Calculated properties

With DFT-LDA, we obtain for tetragonal PdCoPt$_{3}$Ni$_{3}$ (P$\bar{4}$m2) a volume of 13 Å³ per atom. With PET-MAD-S 1.6 (machine-learned potential), we obtain for rhombohedral NbWC$_{2}$ (R$\bar{3}$m) a volume of 11 Å³ per atom. Calculations on Mn5Ge3 (P63/mcm) with PET-OMat-S (machine-learned potential) yield a volume of 14 Å³ per atom. With DFT (PBE), we obtain for monoclinic Ba$_{4}$Cu$_{2}$O$_{3}$Se$_{3}$ (Cm) a volume of 24 Å³ per atom. With DFT (PBE), we obtain for orthorhombic HfW$_{2}$TiO$_{8}$ (Cmm2) (biaxially strained by +1.5% in the (001) plane) a volume of 12 Å³ per atom. With DFT (PBE), we obtain for rhombohedral Cd$_{2}$SnGeO$_{6}$ (R3) (under 12 GPa) a volume of 11 Å³ per atom. Calculations on Ni3Hg2Ga (P4/mmm) (-0.75% uniaxial strain along [110]) with PET-OMat-S (machine-learned potential) yield a volume of 15 Å³ per atom. When TiCo2 (Fd-3m) is measured, the volume is 12.55 Å³/atom (diffraction). With EAM (force field), we obtain for C15 TiCo$_{2}$ (Fd$\bar{3}$m) a volume of 13 Å³ per atom. With DFT (PBE), we obtain for trigonal Al$_{2}$NP (P3m1) (biaxially strained by -2% in the (11$\bar{2}$0) plane) a volume of 15 Å³ per atom. With DFT (r2SCAN), we obtain for B2SbP (P-4m2) a volume of 15 Å³ per atom. With rev-vdW-DF2, we obtain for trigonal PtReSe$_{4}$ (P3m1) (under 1.5 GPa) a volume of 21 Å³ per atom. Calculations on trigonal Mo$_{4}$S$_{5}$SeTe$_{2}$ (P3m1) (under 2 GPa) with PBE+D3(BJ) yield a volume of 18 Å³ per atom. With GFN1-xTB (tight binding), we obtain for InGa3P4 (Cm) (+1.2% biaxial strain in the (100) plane) a volume of 24 Å³ per atom. Calculations on tetragonal Ge$_{5}$Si (I$\bar{4}$m2) with DFT (PBE) yield a volume of 23 Å³ per atom. With DFT (PBEsol), we obtain for orthorhombic B$_{3}$Al$_{2}$P$_{3}$As$_{2}$ (Imm2) a volume of 16 Å³ per atom. Calculations on orthorhombic ordered In$_{0.5}$Ga$_{0.5}$Te (I222) with DFT (PBE) yield a volume of 31 Å³ per atom.